Simulation summary

orthorhombic ReW$_{2}$TaSe$_{8}$ (Pmm2), +1.6% uniaxial strain along [001], other dimensions held
functional: PBE+D3(BJ)
N(E) within ~0.4 eV of E$_{F}$: 0.380 states/eV per atom
strain energy: 2.514 meV/atom
uniaxial stress σ (positive in tension): 2.521 GPa

monoclinic Ge$_{2}$SeTe (P2$_{1}$/m), +3.6% shear strain between [010] and [100]
functional: GW (G₀W₀@PBE)
calculated E$_{g}$ (direct): 0.420 eV

orthorhombic In$_{12}$Hg$_{4}$Fe$_{7}$Pr$_{2}$ (Cmmm)
functional: PBE
enthalpy of formation: 0.13 eV per atom

C, isolated sheet, +1.6% biaxial strain in its plane
functional: SCC-DFTB+LJ (tight binding)
frequency of the lowest Γ-point optical mode (negative values denote imaginary frequencies): 799.5 cm^-1

monoclinic In$_{2}$Sc$_{2}$YN$_{5}$ (Cm), +2% biaxial strain in the (001) plane, other dimensions held
functional: r²SCAN+rVV10
calculated bandgap energy: 1.61 eV

Cs2ClBr (P4/mmm), -3% biaxial strain in the (001) plane
functional: PBEsol
static ε$_{r}$: 8.0

rhombohedral Al$_{4}$CuNi$_{3}$ (R$\bar{3}$m), -2% biaxial strain in the (0001) plane
functional: SevenNet-l3i5 (machine-learned potential)
strain energy: 9.134 meV/atom
average in-plane stress (tensile positive): -6.157 GPa

orthorhombic CuCa$_{2}$Ge (Amm2)
functional: PET-OMat-S (machine-learned potential)
frequency of the lowest Γ-point optical mode (negative values denote imaginary frequencies): 94.44 cm^-1

monoclinic Au$_{2}$PdPt (P2/m)
functional: PBEsol
volume: 15.8 Å^3/atom

Mo2SSe3 (Pmn21), -2.4% biaxial strain in the (001) plane
functional: HSE06
calculated E$_{g}$ (direct): 1.608 eV

monoclinic SrEuO$_{2}$ (P2/m), +3.6% uniaxial strain along [001], other dimensions held
functional: PBE
⟨d$_{NN}$⟩: 2.574 angstrom
min. O–1NN distance: 2.555 angstrom
first-shell O bond distance (max.): 2.640 angstrom

3R-MoS$_{2}$ (R3m), at 2 GPa
functional: GFN1-xTB (tight binding)
remark: doubtful: it relaxed to a cell whose proportions differ from the given one's by over 8%; without LO-TO splitting
highest Γ-point phonon frequency: 410 cm^-1
expt.: MoS2 (P63/mmc) at ambient pressure: highest zone-centre phonon 470 cm⁻¹ (300 K, infrared reflectivity)

TaSnPtS6 (P3m1)
functional: r2SCAN
N(E) within ~0.2 eV of E$_{F}$: 0.224 states/eV per atom

Hg6PAs (P-6m2)
functional: LDA
remark: doubtful: it relaxed to a cell whose proportions differ from the given one's by over 8%
enthalpy of formation: 0.24 eV per atom

tetragonal InScN$_{2}$ (P4/mmm), +1% uniaxial strain along [110]
functional: PBEsol
remark: doubtful
reciprocal of the direction-averaged inverse hole effective mass: 0.585 m₀

Sb, isolated sheet
functional: HSE06@PBE
EA: 3.38 eV